First-principles data

* Li₃Mn₃O₈ in R3̄m, rhombohedral: r²SCAN maximum atomic magnetic moment μ_max 2.37 μ_B, spontaneous magnetization 0.70 T, unsigned degree of spin polarisation at E_F 100 %, magnetic energy difference ΔE = E_other − E_FM (lowest-energy other order) 7.5 meV per magnetic atom
* Zr₈Ga₃Ge₁₁BiTe in Amm2, orthorhombic: r²SCAN weighted surface energy of the Wulff shape 0.64 J m⁻², dominant facet family's share of the equilibrium crystal shape (ECS) area 68 %, degree of flatness of the equilibrium particle shape 3.91, elongation of the Wulff shape 1.17, Wulff crystal sphericity 0.66, 5 nm particle formation energy -0.498 eV atom⁻¹
* Y2Ir2Zn in Immm: revTPSS calculated band-gap energy 0.00 eV
* ordered NiSe₀.₅S₀.₅ in R3m, rhombohedral, (101̄1) facet: r²SCAN surface energy per unit area 0.58 J m⁻²
* Sr₃(CN₂)₂Te in Pnnm, orthorhombic: HSE volume 20.9 A^3/atom
* ScVO4 in P-1: r2SCAN+rVV10 volume 10.7 A^3/atom [lab value: ScVO4 (I41/amd): volume 11.72 Å³/atom (diffraction)]
* Ca3Al2As2Se2 in R-3m: r2SCAN+rVV10 ΔE_f -1.48 eV atom⁻¹
* YB3O6 in P21/c: r²SCAN calculated smallest direct band-gap energy E_g,dir 6.31 eV
* Hf₂SnN MAX phase, (202̄1) facet: r²SCAN surface energy per unit area 1.40 J m⁻²
* CuMg₂GaSe₄ in I4̄2m, tetragonal, (101) facet: r²SCAN surface energy per unit area 0.54 J m⁻²
* Ba₃Si₆O₁₂N₂ in Cm, monoclinic: r²SCAN magnetic moment 0.00 μB per atom
* Bi₃SbS₆ in Pmc2₁, orthorhombic: r2SCAN+rVV10 hydrogenic acceptor level depth E_A − E_V 9.8 meV, effective acceptor Bohr radius a_A 13.4 Å, ionisation energy of a hydrogen-like donor 2.5 meV, donor Bohr radius 54.5 Å, static relative permittivity ε_r screening a point charge 56.7
* InGa₃(BO₃)₄ in P2₁/c, monoclinic: r2SCAN+rVV10 bulk modulus B 206 GPa
* Ca₃WO₆ (tricalcium tungstate) in R3̄, rhombohedral, (112̄0) facet: band alignment in G0W0 (on r2SCAN's bands) (remark: from the mean of two faces 0.8 eV apart; about 0.6 eV less on a face of like energy) ionisation potential of the most stable crystal face from one-shot GW 6.72 eV, G0W0 electron affinity of the most stable surface 1.13 eV
* TiTaFeCoAs₂ in Pmn2₁, orthorhombic: GGA-PBEsol ΔE_f -0.71 eV atom⁻¹
* ScHf₂CN₂ in P4/nmm, tetragonal: r²SCAN ΔE_f -1.78 eV atom⁻¹